Calculated properties

## Hf2NS in Pmm2
MS2 results
D(E) averaged from about 0.2 eV below to about 0.2 eV above E_F: 0.465 states/eV per atom
Fermi-surface average of v_F: 3.748 10⁵ m/s

## Au₂In in Amm2, no. 38
PBE+D3(BJ) results
D(E) averaged from about 0.2 eV below to about 0.2 eV above E_F: 0.274 states/eV per atom

## hcp lanthanum
BLYP results
D(E) averaged from about 0.2 eV below to about 0.2 eV above E_F: 2.145 states/eV per atom
Fermi-surface average of v_F: 3.168 10⁵ m/s

## Cs₂LiInI₆ in P4/mmm, no. 123
r²SCAN+D4 results
remark: doubtful
D(E) averaged from about 0.2 eV below to about 0.2 eV above E_F: 0.096 states/eV per atom

## dinickel boride (Ni₂B) in I4/mcm, no. 140
DFT-PBE results
D(E) averaged from about 0.2 eV below to about 0.2 eV above E_F: 0.627 states/eV per atom

## barium-I
DFT-PBEsol results
D(E) averaged from about 0.2 eV below to about 0.2 eV above E_F: 1.238 states/eV per atom
Fermi-surface average of v_F: 3.655 10⁵ m/s
isotropic shear modulus μ (Hill approximation): 6.35 GPa
aggregate Young's modulus Y (VRH): 15.48 GPa
elastic tensor component C11: 12.68 GPa
elastic tensor component C12: 7.39 GPa
experiment: shear modulus 4.9 GPa (bcc), Young's modulus 12.65 GPa (polycrystal, 298 K), C11 12.6 GPa (single crystal), C12 8 GPa (single crystal)

## cubic double perovskite barium iron molybdate
RPBE results
D(E) averaged from about 0.2 eV below to about 0.2 eV above E_F: 0.220 states/eV per atom
spin polarization ratio near the Fermi energy: -100 %
largest on-site spin moment: 3.585 Bohr magnetons
experiment: ordered moment 4.1 μB (for Fe, give or take 0.1, at 10 K, by neutron diffraction, on a powder)

## MoNbN₂ in P6̄m2, no. 187, -0.8% [0001] uniaxial strain
revPBE results
D(E) averaged from about 0.2 eV below to about 0.2 eV above E_F: 0.460 states/eV per atom
Fermi-surface average of v_F: 3.933 10⁵ m/s

## MnP-type iridium monosilicide in Pnma, no. 62
DFT-PBE results
D(E) averaged from about 0.2 eV below to about 0.2 eV above E_F: 0.376 states/eV per atom

## BiSbTe3 in Immm
DFT-r2SCAN results
D(E) averaged from about 0.2 eV below to about 0.2 eV above E_F: 0.604 states/eV per atom

## NiAsSe₃ in C2/m, no. 12, under +1.5% shear between [100] and [010]
rev-vdW-DF2 results
D(E) averaged from about 0.2 eV below to about 0.2 eV above E_F: 0.597 states/eV per atom
energy difference ΔE with respect to the unstrained lattice: 0.122 meV per atom
shearing stress: 0.115 GPa

## InB₂N₂P in Imm2, no. 44
DFT (LDA) results
D(E) averaged from about 0.2 eV below to about 0.2 eV above E_F: 0.084 states/eV per atom

## Li₂Sn in Fm3̄m, no. 225
DFT-PBEsol results
D(E) averaged from about 0.2 eV below to about 0.2 eV above E_F: 0.646 states/eV per atom
Fermi-surface average of v_F: 6.537 10⁵ m/s
ħω_p (directional average): 5.782 eV
ρ × λ (directional average): 10.18 10⁻¹⁶ Ω m²

## MnP-type nickel germanide, biaxially strained by -1% in the (010) plane
rev-vdW-DF2 results
D(E) averaged from about 0.2 eV below to about 0.2 eV above E_F: 0.311 states/eV per atom

## FePt3B2 in Fmm2
DFT (LDA) results
D(E) averaged from about 0.2 eV below to about 0.2 eV above E_F: 0.756 states/eV per atom
spin polarization ratio near the Fermi energy: -47.16 %
largest on-site spin moment: 2.419 Bohr magnetons

## V₃BiSb in R3̄m, no. 166, biaxially strained by -0.5% in the (0001) plane
MS2 results
D(E) averaged from about 0.2 eV below to about 0.2 eV above E_F: 0.932 states/eV per atom

## Ni₃Fe in R3̄m, no. 166
DFT-PBE results
D(E) averaged from about 0.2 eV below to about 0.2 eV above E_F: 1.167 states/eV per atom
Fermi-surface average of v_F: 2.798 10⁵ m/s
spin polarization ratio near the Fermi energy: -68.67 %
largest on-site spin moment: 2.509 Bohr magnetons
experiment: Ni3Fe (Cu3Au type (L1_2), Pm-3m): ordered moment 2.97 μB (for Fe, 298 K, neutron diffraction and magnetization)

## iron palladium (FePd) in R3̄m, no. 166
DFT-PBEsol results
D(E) averaged from about 0.2 eV below to about 0.2 eV above E_F: 0.842 states/eV per atom
spin polarization ratio near the Fermi energy: -66.69 %
largest on-site spin moment: 2.901 Bohr magnetons
experiment: FePd (CuAuI type, P4/mmm): ordered moment 2.85 μB (for Fe)

## Hf3Zr2C4N in Cm, -3% biaxial strain in the (100) plane, other dimensions held
LAK results
D(E) averaged from about 0.2 eV below to about 0.2 eV above E_F: 0.136 states/eV per atom

## BiTaSe4, sheet, +0.5% uniaxial strain in its plane, at right angles to a shortest lattice vector
MS2 results
D(E) averaged from about 0.2 eV below to about 0.2 eV above E_F: 0.277 states/eV per atom

## RuCuAl₄ in P4/mmm, no. 123
TPSS results
D(E) averaged from about 0.2 eV below to about 0.2 eV above E_F: 0.342 states/eV per atom

## CaHfNi4Si4 in C2/m, +2% uniaxial strain along [100]
PW91 results
D(E) averaged from about 0.2 eV below to about 0.2 eV above E_F: 0.649 states/eV per atom

## TaNbC₂ in R3̄m, no. 166
DFT-PBEsol results
D(E) averaged from about 0.2 eV below to about 0.2 eV above E_F: 0.335 states/eV per atom
Fermi-surface average of v_F: 7.540 10⁵ m/s

## titanium nitride (TiN), +1% [001] uniaxial strain
DFT-PBE results
D(E) averaged from about 0.2 eV below to about 0.2 eV above E_F: 0.427 states/eV per atom
Fermi-surface average of v_F: 6.975 10⁵ m/s
energy difference ΔE with respect to the unstrained lattice: 1.498 meV per atom
tension-positive uniaxial stress: 5.069 GPa

## LaZnSbS in P4/nmm, no. 129
r²SCAN+rVV10 results
D(E) averaged from about 0.2 eV below to about 0.2 eV above E_F: 0.103 states/eV per atom

## TaNb₂N₃ in Amm2, no. 38, +1.5% [100] uniaxial strain
DFT-PBE results
D(E) averaged from about 0.2 eV below to about 0.2 eV above E_F: 0.078 states/eV per atom

## MoCo₂ in Fd3̄m, no. 227
DFT-PBEsol results
D(E) averaged from about 0.2 eV below to about 0.2 eV above E_F: 1.654 states/eV per atom
spin polarization ratio near the Fermi energy: -20.66 %
largest on-site spin moment: 0.595 Bohr magnetons

## Mg2Ag3In3 in P-6m2
SCAN results
D(E) averaged from about 0.2 eV below to about 0.2 eV above E_F: 0.281 states/eV per atom

## Fe₃CoNi₂ in P4/mmm, no. 123
DFT-PBEsol results
D(E) averaged from about 0.2 eV below to about 0.2 eV above E_F: 0.894 states/eV per atom
spin polarization ratio near the Fermi energy: -51.93 %
largest on-site spin moment: 2.641 Bohr magnetons

## rock-salt ScN in Fm-3m, +1.5% uniaxial strain along [001]
optB88-vdW results
D(E) averaged from about 0.2 eV below to about 0.2 eV above E_F: 0.018 states/eV per atom
energy difference ΔE with respect to the unstrained lattice: 2.588 meV per atom
tension-positive uniaxial stress: 4.734 GPa

## Pb₂SnNbO₆ in P4/mmm, no. 123
DFT (LDA) results
D(E) averaged from about 0.2 eV below to about 0.2 eV above E_F: 0.343 states/eV per atom

## IrMoO₅ in Amm2, no. 38
DFT-r2SCAN results
D(E) averaged from about 0.2 eV below to about 0.2 eV above E_F: 0.244 states/eV per atom